tetragonal NaO3Ta in P4/mbm by DFT-r2SCAN -> mean atomic volume 11.9 Å^3/atom; vs measured: NaO3Ta (Pnma): volume = 11.74 Å³/atom (diffraction)